KHP2O6 [R32, rhombohedral]; MACE-MPA-0 (machine-learned potential); formation energy: -1.1 eV/atom
RhCoAs [Pnma, orthorhombic], +3.6% [010] uniaxial strain, lateral dimensions fixed; DFT-PBEsol (remark: doubtful: it includes the strain energy of another functional's geometry); ΔE vs. the undeformed cell: 31.10 meV atom⁻¹
KAu3S2 [C2/m, monoclinic]; DFT-PBE; mean atomic volume: 28 Å³ per atom
Nb2Ru4CuAl3 [Amm2, orthorhombic], (010)-plane biaxial strain: +1.6%, cell clamped out of plane; DFT-PBEsol; density of states within about 0.2 eV of the Fermi energy: 0.533 states/eV per atom; ΔE vs. the undeformed cell: 9.968 meV atom⁻¹; mean in-plane stress (negative in compression): 6.938 GPa
Mn6PtAl2 [P-62m], at 15 GPa; SCAN (remark: doubtful); mean atomic volume: 11 Å³ per atom
Ti3Pt3GeSi2 [P-62m], +2% biaxial strain in the (0001) plane; DFT-r2SCAN; ΔE vs. the undeformed cell: 10.20 meV atom⁻¹; mean in-plane stress (negative in compression): 5.211 GPa
Te [Pm-3m, cubic]; DFT (LDA); mean atomic volume: 31 Å³ per atom; vs expt.: Te (P3121): volume = 33.94 Å³/atom (diffraction)
SnPb3 [Fm-3m, cubic]; PET-OMat-S (machine-learned potential); C11: 41.37 GPa; C12: 48.25 GPa; C44: 19.53 GPa
η-Hf3N2, (0001) biaxial strain, ε = -2%; DFT-r2SCAN; unit-cell edge length a: 3.144 Å; cell length c: 23.59 Å; density: 13.90 g/cm³; average nearest-neighbour interatomic distance: 2.249 Å; min. N–1NN distance: 2.227 Å; longest N bond length in the first coordination shell: 2.283 Å; vs expt.: unstrained Hf3N2 (ε, R-3m): a = 3.206, c = 23.26 Å (X-ray powder diffraction)
Ta2Mo2SeTe7 [Pm]; r2SCAN+rVV10; calculated band gap Eg: 0.0 eV
GeS2 [P3221, trigonal]; PBE+D3(BJ); mean atomic volume: 22 Å³ per atom; vs expt.: GeS2 (I-42d): volume = 22.88 Å³/atom (diffraction)
ZrHfGeN [R3m, rhombohedral]; PET-MAD-S 1.6 (machine-learned potential); Hill shear modulus: 86.00 GPa; Young's modulus (Voigt–Reuss–Hill average): 220.1 GPa; C11: 257.4 GPa; C12: 112.7 GPa; C13: 108.2 GPa; C33: 336.0 GPa
SiGe2C [P-4m2, tetragonal]; DFT-PBE; mean atomic volume: 17 Å³ per atom
LiNbO3 [R3m]; DFT-PBE; mean atomic volume: 13 Å³ per atom; vs expt.: LiNbO3 (R3c): volume = 10.62 Å³/atom (diffraction)
NaNbO2S [P4/mmm, tetragonal], external pressure of 5 GPa; DFT-PBEsol; unit-cell edge length a: 3.879 Å; cell length c: 4.891 Å; density: 4.061 g/cm³; average nearest-neighbour interatomic distance: 2.201 Å; min. Na–1NN distance: 2.743 Å; longest Na bond length in the first coordination shell: 2.743 Å
TiAsCl [P3m1, trigonal], (0001) biaxial strain, ε = +1%; DFT (LDA); lowest q = 0 optical phonon frequency ν_opt (minus sign if imaginary): 151.4 cm⁻¹
ScInN2 [R-3m], +1.6% uniaxial strain along [0001]; DFT-PBEsol; calculated minimum direct band gap: 2.379 eV
ordered Hf0.5Zr0.5O2 [Pmmn, orthorhombic], (001) biaxial strain, ε = +1.6%; HSE06@PBE; calculated band gap Eg: 5.9 eV
Sn4P3 [R-3m, rhombohedral], uniaxially strained by -0.75% along [11-20]; MACE-MPA-0 (machine-learned potential); mean atomic volume: 24 Å³ per atom
TlAlF4 [I4/mcm, tetragonal], (110)-plane biaxial strain: +1.5%, cell clamped out of plane; HSE06@PBE; calculated band gap Eg: 5.3 eV
Pd5InAs [P4/mmm, tetragonal], (001) biaxial strain, ε = +3%; PET-MAD-S 1.6 (machine-learned potential); ΔE vs. the undeformed cell: 15.79 meV atom⁻¹; mean in-plane stress (negative in compression): 4.785 GPa
ScBiAl2O6 [R3, rhombohedral]; GW (G0W0 from PBEsol); calculated minimum direct band gap: 4.071 eV
TiRu3Al6 [Amm2, orthorhombic]; DFT-PBEsol; calculated band gap Eg: 0.0 eV
ordered W0.25Mo0.75O3 [Pm, monoclinic], uniaxially strained by +1.5% along [100]; HSE06@PBE; calculated band gap Eg: 3.3 eV